Computed values

InSn2Se4 [R-3m, no. 166]
functional: optB86b-vdW
magnetic moment per atom: 0.0 μ_B/atom

Ca2PtH2 [I4/mmm]
functional: HSE
E_f: -0.6 eV/atom

CsMgH3 [P63/mmc, no. 194], temperature: 300
functional: r²SCAN
Γ_4ph/Γ_total of heat-carrying phonons at room temperature (r2SCAN, BTE): 19.0 %
phonon mean free path at 50% cumulative lattice thermal conductivity at room temperature (BTE, r2SCAN): 36.1 nm

Na4Sn2Sb2IBr [R3m, no. 160], temperature: 300
functional: Boltzmann equation in PET-MAD, on a structure that the potential relaxed and DFT didn't
mean relative phonon linewidth at room temperature (BTE, machine-learning potential): 9.62 %

PaCoSn [F-43m, no. 216]
functional: HSE06, on the structure from r²SCAN, of the electrons alone, at long wavelengths
optical birefringence from the HSE06 hybrid functional: 0.000

Ba5Au(PO4)3 [P63/m, no. 176], temperature: 300
functional: HSE
κL,c (300 K, BTE, HSE06): 0.71 W/mK

Cu2GaAlO4 [R-3m, no. 166]
functional: HSE
computed E_gap: 2.9 eV
lab value: CuAl0.5Ga0.5O2 (alloy, R-3m): band gap 2.84 eV (optical absorption)

BaCu2O4 [I41/a], temperature: 900, bands: hse06, carriers: electrons, doping: 19
functional: perturbation theory (r²SCAN)
AMSET input high-frequency relative permittivity: 8.3

Sc2WB6 [R-3m], (01-12) surface
functional: r²SCAN
surface energy σ: 2.9 J m-2

Tb12P3Se10 [P-1, no. 2]
functional: r²SCAN
middle principal plasma frequency normalised by the highest: 0.95
solar absorptance of a flat surface: 54 %
visible light transmission (VLT) at 200 nm film thickness: 9 %
Q_LSP (−ε′/ε″) at 555 nm: 0.00
reflectance at 555 nm: 9 %
difference in reflectivity between polarization directions at a wavelength of 555 nm: 3 points

NbRuSi [P-62m, no. 189]
functional: r²SCAN
α²F-weighted log-average phonon energy from r2SCAN: 13.1 meV
intrinsic London penetration depth calculated with r²SCAN: 109 nm
coherence length ξ of the defect-free superconductor calculated with the r2SCAN functional: 8 nm
Fermi-surface variation of the superconducting energy gap Δ calculated with r2SCAN: 20 %
λ⟨ω²⟩ (r2SCAN): 429 meV²

BaLaThCu3Sb4 [Cc, no. 9]
functional: HSE
computed smallest direct gap: 0.68 eV

2H-BaNiO3 [P63/mmc], temperature: 900, bands: hse06, carriers: electrons, doping: 19
functional: perturbation theory (r²SCAN+U)
AMSET input high-frequency relative permittivity: 5.5

SrGa2S4 [Fddd, no. 70]
functional: HSE
computed E_gap: 4.0 eV
lab value: band gap 4.4 eV (orthorhombic)

VRu3C [Pm-3m], (210) surface
functional: r²SCAN
surface energy σ: 2.1 J m-2

PbAs2O6 [P-31m, no. 162]
functional: r²SCAN+rVV10
E_f: -1.5 eV/atom

Ba6Hf5TaO17N [Pmmm, no. 47]
functional: r²SCAN
modulus of elasticity in shear: 113 GPa
Young's modulus: 280 GPa

V2SiO5 [P-1]
functional: HSE
computed E_gap: 3.0 eV

LuBi [P-6m2, no. 187]
functional: Boltzmann transport with scattering in proportion to the density of states (r²SCAN's bands fitted to HSE06's, with spin-orbit coupling)
Seebeck coefficient α (no doping, 600 K, 1/τ ∝ DOS): 74 μV K⁻¹
Seebeck coefficient at 600 K and an electron concentration of 10²⁰ cm⁻³ with a scattering rate proportional to the density of states: 78 μV K⁻¹
Seebeck coefficient α at 600 K for 10²⁰ cm⁻³ hole doping with relaxation time τ ∝ 1/DOS: 68 μV K⁻¹

OsBeGe [Fdd2, no. 43]
functional: r²SCAN
computed E_gap: 1.1 eV

IrGaGe [C2/m]
functional: r²SCAN
magnetic moment per atom: 0.0 μ_B/atom

patrónite (VS4)
functional: Boltzmann equation in r²SCAN+rVV10
relative coherence contribution to the lattice thermal conductivity at room temperature (BTE, r2SCAN): 2.86 %
r2SCAN BTE mode-averaged phonon linewidth normalized by frequency at room temperature: 1.10 %

HfNb2C2 [Immm]
functional: r²SCAN
E_f: -0.7 eV/atom

PoTe [P-3m1, no. 164]
functional: r²SCAN+rVV10
mean atomic volume: 36 A^3/atom

BaCu2S4 [P42/mnm, no. 136]
functional: r²SCAN
computed E_gap: 0.0 eV

SmAu2Sn [Fm-3m, no. 225]
functional: r²SCAN
remark: 4f moments left out
magnetic moment per atom: 0.0 μ_B/atom

LaCr3O6 [C2/m, no. 12]
functional: r²SCAN+U
modulus of elasticity in shear: 72 GPa
Young's modulus: 185 GPa

β-GaS
functional: r²SCAN
B0: 25 GPa
lab value: bulk modulus 37 GPa

LiBaN [P4/nmm, no. 129]
functional: r²SCAN+rVV10
modulus of elasticity in shear: 14 GPa
Young's modulus: 38 GPa

Ta5W4B2 [Pmmn], (111) surface
functional: r²SCAN
vacuum work function: 4.7 eV

BiScS3 [Pnma]
functional: r²SCAN
ρ: 5.16 g/cm^3
ΔE vs. competing phases: 25 meV per atom
cohesive energy Ec: 4.30 eV/atom

LiGaWMo2O8 [Cm, no. 8]
functional: HSE
E_f: -2.0 eV/atom